PBE0 run on monoclinic Pb2 Se1 Sn2 Te3 [Cm] finished: calculated energy gap = 1.32 eV
DFT (PBEsol) run on BaSr2Mg2In2 [R-3m], (11-20) surface, 5.2 Å film finished: specific surface energy = 0.56 J/m^2
WC run on PtFeO2 [R-3m], (11-20) surface, 4.2 Å film (remark: doubtful: it includes the strain energy of another functional's geometry) finished: specific surface energy = 1.35 J/m^2
DFT (r2SCAN) run on tetragonal Cu1 Mg4 Pd5 [P4/mmm], (110) face, 8.9 Å thick layer finished: avg. NN distance rNN = 2.645 Å, extent of the slab's atomic coordinates along the surface normal = 7.046 Å, smallest interatomic separation = 2.578 Å
DFT (r2SCAN) run on TiAl2 [I41/amd] finished: lattice parameter along the a axis = 3.948 Å, lattice constant c = 24.16 Å, density ρ = 3.592 g/cc, avg. NN distance rNN = 2.726 Å, smallest interatomic separation = 2.720 Å; vs experiment: a = 3.971 Å (η, HfGa2 type), density 3.512 g/cm³ (X-ray density)
HISS run on RuPt2 [I4/mmm], (001) surface, 5.8 Å film finished: calculated energy gap = 0.00 eV
DFT-LDA run on PbSe2 [I4/mcm], Sb substituting for Se, 1 in 16 (remark: doubtful: it includes the strain energy of another functional's geometry) finished: substitution energy E_sub = 0.86 eV
SCAN+rVV10 run on monoclinic Se2 Te1 Ti1 [Pm] (remark: doubtful: it includes the strain energy of another functional's geometry) finished: ΔHf = -0.80 eV/atom
mBEEF run on tetragonal ordered HgS₀.₅Te₀.₅ [I4̄2d], (110) face, 6.6 Å thick layer (remark: doubtful: it includes the strain energy of another functional's geometry) finished: specific surface energy = 0.15 J/m^2
DFT (r2SCAN) run on YScN2 [Pmmm], neutral Sc vacancy (site 2 of 2), 24-atom cell (remark: doubtful: the moment doesn't fit the electron count, so bands are partly filled on this k-mesh) finished: total spin moment per cell = 2.75 μB, maximum local spin moment = 0.339 μB
hybrid DFT (HSE06) run on MoTe2 [P63mc], sheet, 3 layers finished: calculated Eg^dir = 1.449 eV; vs experiment: MoTe2 (P63/mmc): smallest direct gap 1.06 eV (roughly, as the A exciton's energy, at an unstated temperature, by spectroscopic ellipsometry, on exfoliated multilayer flakes)
hybrid DFT (HSE06) run on monoclinic As2 Ta1 [C2/m], Ga_As center (8-fold site), sublattice concentration 1/32 finished: calculated energy gap between occupied and unoccupied states = 0.000 eV
DFT (r2SCAN) run on In3GaSb2As2 [Amm2] finished: ΔHf = -0.23 eV/atom
hybrid DFT (HSE06) run on monoclinic Al1 Mn1 Te4 [P2/m], sheet, 2-layer-thick film finished: calculated energy gap = 0.00 eV
hybrid DFT (HSE06) run on orthorhombic Fe5 Ni1 Pt6 [Cmmm], Fe_Pt× center (next to 6 Fe, 2 Ni and 4 Pt), 36-atom host supercell, chemical potentials taken from the elemental phases (remark: doubtful: it includes the strain energy of another functional's geometry) finished: E_form = 0.54 eV
r2SCAN+D3(BJ) run on Bi2Sb4Se4Te5 [P1], Ge substituting for Sb (site 3 of 4), 1 in 8 finished: lattice parameter along the a axis = 4.165 Å, unit-cell edge length b = 10.34 Å, lattice constant c = 11.10 Å, ⟨dNN⟩ (dopant site, 6-fold coordination) = 2.972 Å, change in cell volume per atom = -1.825 %